Computed values

Calculations on AlB3N3P (space group Amm2) with r2SCAN meta-GGA yield a cell length a of 2.568 Å, a cell parameter along the b axis of 6.930 Å, a c of 7.743 Å, a ρ of 3.191 g/cm^3 and an average nearest-neighbor distance ⟨dNN⟩ of 1.608 Å. Calculations on RhPt5 (space group P4/mmm) (+3% biaxial strain in the (001) plane) with r2SCAN meta-GGA yield an ε⊥ (normal to the (001) plane) of -4.061 %. Calculations on Al (space group Im-3m) (at 5 GPa) with GW (G0W0 from PBEsol) yield a calculated E_gap of 0.00 eV. Experiment gives Al (phase not stated) at ambient pressure a band gap of 0 eV (a metal, no gap). With SevenNet-l3i5 (machine-learned potential), we obtain for barium aluminum niobate (space group Fm-3m) a speed of sound (longitudinal, polycrystalline) of 6.671 km/s, a polycrystalline transverse sound velocity of 3.741 km/s and a ΘD (elastic) of 525.2 K. Calculations on scandium monosilicate (space group Pnma) with MACE-MPA-0 (machine-learned potential) yield a ΔHf of -3.41 eV atom⁻¹. With DFT-LDA, we obtain for rock-salt yttrium monoselenide (+0.8% [001] uniaxial strain) a mean atomic volume of 22.7 Å^3/atom. Measurements on unstrained YSe (Fm-3m) find a volume of 23.19 Å³/atom (diffraction). With HSE06 hybrid DFT, we obtain for BaSrZrS4 (space group P2_1/m) a mean atomic volume of 29.6 Å^3/atom. Calculations on InSnBi (space group Pnma) (+1.5% isotropic strain within the (010) plane) with r2SCAN meta-GGA yield a mean atomic volume of 30.0 Å^3/atom.